NbVP2(010) surface in Imm2, 4.9 Å slab by GGA-PBE => mean distance to the nearest neighbour 2.396 Å, distance between the film's outermost nuclei 3.302 Å, shortest distance between two atoms 2.336 Å
BaAl4(100) surface in I4/mmm, 6.9 Å slab by SevenNet-0 (machine-learned potential) => surface energy 0.6 J/m²
InGaS2 in R3m, sheet, 3 layers by r²SCAN+D3(BJ) (remark: doubtful) => ionization potential 6.6 eV
Mg2AsCl(11-20) surface in R3m, 10.9 Å slab by LAK => theoretical band gap 1.4 eV
W3TiSi2C6 in P31m by MACE-MPA-0 (machine-learned potential) (remark: doubtful: the cell and its end members may not have kept one structure) => energy of mixing from WSiC2 and WTiC2 in the P3m1 structure 138.2 meV/atom
HfIn2N3 in Immm by GGA-PBEsol => mean distance from In to its 6 nearest neighbours 2.404 Å
AuTl2 in I4/mcm by GGA-PBEsol => density of states within about 0.4 eV of the Fermi level 0.413 states/eV per atom
HCdOCl(11-20) surface in P6_3mc, 7.3 Å slab by MACE-MPA-0 (machine-learned potential) => surface energy 0.3 J/m²
ordered Mg0.6Zn0.4O in C2/m by SevenNet-0 (machine-learned potential) => volume 10 Å³ per atom
BaCd2P2 in P-3m1 by GGA-PBE => volume 26 Å³ per atom
MgPbO2 in P4mm, sheet, 2 layers by r²SCAN (remark: doubtful) => electron affinity 2.3 eV
CoAl6(001) surface in C2/m, 12.7 Å slab by r²SCAN => density of states within about 0.2 eV of the Fermi level 0.400 states/eV per atom
ordered Ga0.5Al0.5P0.5Sb0.5(11-20) surface in P3m1, 4.1 Å slab by HSE => theoretical smallest direct gap 2.380 eV
ordered W0.5Mo0.5O3 in Amm2, ultrathin sheet, 2-layer by rev-vdW-DF2 (remark: doubtful) => work function 8.1 eV
HfNbC2, (11-20)-oriented film, thickness ≈ 8 Å, indexed as {110} in the underlying cubic cell, W substituted for the outermost Nb by GGA-PBE => density of states within about 0.2 eV of the Fermi level 0.347 states/eV per atom
VAu4 in I4/m by GGA-PBEsol => lattice constant a 6.399 Å, lattice constant c 3.977 Å, density 17.11 g/cm³, mean distance to the nearest neighbour 2.797 Å, shortest distance between two atoms 2.791 Å [experimental value: a = 6.4, c = 3.98 Å (Ni4Mo type)]
ScTaRu2 in Fm-3m, (110) surface, 4.4 Å film by GGA-PBEsol => surface energy 2.3 J/m²
CoFe(110) surface in Pm-3m, 11.7 Å slab by LDA => density of states within about 0.2 eV of the Fermi level 0.845 states/eV per atom, spin polarisation near the Fermi level -56.49 %, largest spin moment on one atom 2.695 μB
WMoCuAl5 in P4/mmm by r²SCAN => density of states within about 0.4 eV of the Fermi level 0.117 states/eV per atom
CoRhCu2Al8 in P422 by PET-OMat-S (machine-learned potential) => formation energy -0.3 eV per atom
Ga5P3As2 in Cm by GGA-PBE => volume 22 Å³ per atom
HfZr2N3 in P-3m1, (10-10) surface, 11.1 Å film by GGA-PBE (remark: doubtful: it includes the strain energy of another functional's geometry) => surface energy 2.4 J/m²
SbSI in Pnma by PBE+D3(BJ) => volume 29 Å³ per atom [experimental value: volume 29.49 Å³/atom (diffraction)]
ordered CdTe0.5S0.5 in P-4m2 by PBE0@PBE => theoretical band gap 1.9 eV
α-Ti(0001) surface, 4.6 Å slab by GGA-PBEsol => density of states within about 0.2 eV of the Fermi level 1.954 states/eV per atom
orthorhombic BaI2(001) surface in Pnma, 21.7 Å slab by HSE06@PBE => ionization potential 6.4 eV
Ge3Si3N8 in P-6, neutral Ge vacancy, 28-atom cell by RPBE => net spin moment of the cell 3.999 μB, largest spin moment on one atom 0.847 μB
Mo3Al(010) surface in Immm, 8.8 Å slab by GGA-PBE => density of states within about 0.2 eV of the Fermi level 0.883 states/eV per atom
ordered GaTe0.75S0.25 in Cm by LDA => formation energy -0.4 eV per atom
AlGa2P3(100) surface in Cmc2_1, 11.6 Å slab by PBE0@PBE => theoretical band gap 3.1 eV
Na6ZnSn2 in C2/m by GGA-PBE => lattice constant a 10.14 Å, lattice constant b 5.499 Å, lattice constant c 9.394 Å, density 2.823 g/cm³, mean distance to the nearest neighbour 3.007 Å, β of the conventional cell 98.36 ° [experimental value: a = 10.077, b = 5.473, c = 9.316 Å (single crystal, 293 K, single-crystal X-ray diffraction, on the paper's own axes)]
PbSe in Cmcm by HSE06@PBE => theoretical band gap 1.2 eV [experimental value: PbSe (halite, Fm-3m): band gap 0.26 eV (298 K)]